Calculated properties

At the GGA-PBEsol level, AlBPSb (P3m1) shows a cell length a of 3.749 angstrom, a lattice constant c of 6.334 angstrom, a crystal density of 4.105 g/cc, an avg. NN distance rNN of 2.154 angstrom, a min. B–1NN distance of 1.988 angstrom and a d_max from B to its first coordination shell of 1.988 angstrom.

At the GGA-PBE level, Ag₂Na (Fd3̄m) (+1.5% biaxial strain in the (001) plane) shows a volume of 22.1 Å³/atom. Experimentally, unstrained Ag2Na (Fd-3m) has a volume of 20.72 Å³/atom (diffraction).